Calculated properties

optB88-vdW gives SnPtS3Se (P3m1) (+1.6% biaxial strain in the (0001) plane) a cell volume per atom of 22.7 Å³ per atom.
DFT (PBEsol) gives CuAl (Fd-3m) (remark: without LO-TO splitting) a maximum zone-center phonon frequency (no LO-TO splitting) of 328 1/cm.
PET-OMat-S (machine-learned potential) gives orthorhombic MnCoB2 (Amm2, orthorhombic) (remark: without LO-TO splitting) a maximum zone-center phonon frequency (no LO-TO splitting) of 703 1/cm.
MACE-MPA-0 (machine-learned potential) gives trigonal PtNi5 (P-3m1, trigonal) a cell volume per atom of 12.0 Å³ per atom.
PET-MAD-S 1.6 (machine-learned potential) gives orthorhombic K5RbS6 (Amm2, orthorhombic) (-4.5% biaxial strain in the (100) plane, other dimensions held) a strain energy per atom of 22.46 meV per atom and an average in-plane stress (σ_xx + σ_yy)/2 (tensile > 0) of -2.816 GPa.
DFT (PBEsol) gives Sn2Ge3Te5 (C2/m) an E_form of -0.16 eV atom⁻¹.
SevenNet-l3i5 (machine-learned potential) predicts that trigonal WSiC2 (P3m1, trigonal) (P3m1 order with 25% unlike pairs) has a cell volume per atom of 11.7 Å³ per atom.
r2SCAN+rVV10 predicts that tetragonal KLaSn2O6 (P4/mmm, tetragonal) (+2% biaxial strain in the (110) plane, other dimensions held) has a strain energy per atom of 12.96 meV per atom and an average in-plane stress (σ_xx + σ_yy)/2 (tensile > 0) of 7.448 GPa.
DFT (PBEsol) predicts that simple cubic antimony has a cell volume per atom of 28.5 Å³ per atom. When it is measured, the volume is 31.55 Å³/atom (diffraction).
MACE-MPA-0 (machine-learned potential) predicts that Pb2TaTiO6 (Fm-3m) has a cell volume per atom of 13.3 Å³ per atom.
GFN1-xTB (tight binding) predicts that rock-salt PbTe (Fm-3m) (+2% uniaxial strain along [001], other dimensions held) has a strain energy per atom of 11.28 meV per atom and a σ_uniaxial (tensile > 0) of 5.756 GPa.
DFT (PBEsol) predicts that trigonal GaBP2 (P3m1, trigonal) has an E_form of -0.15 eV atom⁻¹.
SCAN predicts that monoclinic In3GaNAs3 (Pm, monoclinic) has a cell volume per atom of 23.2 Å³ per atom.
DFT (PBEsol) predicts that orthorhombic chromium tetraboride (Immm, orthorhombic) has a lattice constant a of 2.830 Å, a length of lattice vector b of 4.713 Å, a length of lattice vector c of 5.467 Å, a theoretical density of 4.338 g/cm^3, a mean NN distance of 1.796 Å and a shortest B–neighbor distance in the first coordination shell of 1.724 Å. Measurements on it find a = 2.872, b = 4.748, c = 5.486 Å (293 K, diffraction, on the paper's own axes). Measurements on CrB4 (orthorhombic, Pnnm) find a density of 4.25 g/cm³.
hybrid DFT (HSE06) gives Li3CuO3 (P42/mnm) a theoretical E_gap of 2.75 eV. In the lab, Li3CuO3 (phase not stated) shows a band gap of 0.88 eV (298 K, n-type).
DFT (r2SCAN) gives triclinic Al12P6As3BiSb2 (P1, triclinic) a theoretical E_g (direct) of 0.960 eV.